At the r²SCAN level, Mn incorporated on the Ca sublattice (Mn_Ca) in scheelite CaO₄W (site fraction 1/8) shows a calculated largest gap near EF of 3.785 eV and a calculated energy gap between occupied and unoccupied states of 3.785 eV. At the WC level, the (100) face of CaK₂S₄Sn₂ (C2/m) (t_film = 19.5 Å) shows a VBM depth below vacuum of 3.87 eV. According to r²SCAN, TaTi7Ru6Cu2 (Pmmm) (middle pair) has a closest separation of the Ta atom pair of 4.338 Å. At the PBEsol+DMFT level, a neutral C vacancy in NiC2O4 (P21/c) (28-atom cell) (remark: not the ground state) shows a maximum long-time d-shell magnetic moment in the paramagnetic phase of 1.893 μ_B and a largest instantaneous d-shell moment m_inst of 1.923 μ_B. At the LAK level, the (001) face of Br₃K₂Tl (Immm) (t_film = 20.9 Å) shows a conduction band minimum below the vacuum level of 1.27 eV. According to r2SCAN+rVV10, ordered CrTeBr₀.₅I₀.₅ (Pmm2) has a net magnetic moment μ of 1.02 μ_B/atom. According to r²SCAN, B incorporated on the C sublattice (B_C) in AuC₂Cs (P4/mmm) (site fraction 1/32) has a calculated largest gap near EF of 1.376 eV and a calculated energy gap between occupied and unoccupied states of 0.000 eV. According to r²SCAN, the (010) surface of Ca3YHf2As6 (C2/m) (17.8 Å film) has a surface energy σ of 1.17 J/m2. According to PET-OMat-S (machine-learned potential), Y substituting for Nb in ferroelectric LiNbO3 (R3c) (1 in 8) has a substitution energy E_sub of 2.66 eV. According to GGA-PBEsol, the (100) surface of MgCdZn2O4 (I-4m2) (8.8 Å film) has a conduction band minimum below the vacuum level of 4.01 eV. Experiment gives In2Ir2O7 (Fd-3m) a = 9.988 Å (295 K, powder X-ray diffraction). At the GGA-PBEsol level, pyrochlore In₂Ir₂O₇ shows a D_calc of 9.618 g cm⁻³, a mean nearest-neighbour distance of 2.020 Å, an a-axis length of 10.01 Å and an average bond length from In to its 8 closest atoms of 2.355 Å. According to r²SCAN, the (001) face of NbPd₈Ti₂ (C2/m) (t_film = 12.0 Å) has a surface energy σ of 1.90 J/m2. At the HSE level, the (010) face of AlGaInP₃ (Cc) (t_film = 17.8 Å) shows a calculated band gap of 1.93 eV. According to r²SCAN, a neutral In vacancy in ZrAuIn (P63/mmc) (36-atom cell, from the pure elements) has a formation energy E_f of 0.91 eV. According to GGA-PBEsol, Ga incorporated on the Ge sublattice (Ga_Ge) (3-fold site) in CGe (P6̄m2) (site fraction 1/16) has a calculated largest gap near EF of 0.605 eV and a calculated energy gap between occupied and unoccupied states of 0.000 eV. At the PET-OMAD-S (machine-learned potential) level, the (110) face of Pd₄RuTi₃ (P4/mmm) (t_film = 4.5 Å) shows a surface energy σ of 1.70 J/m2.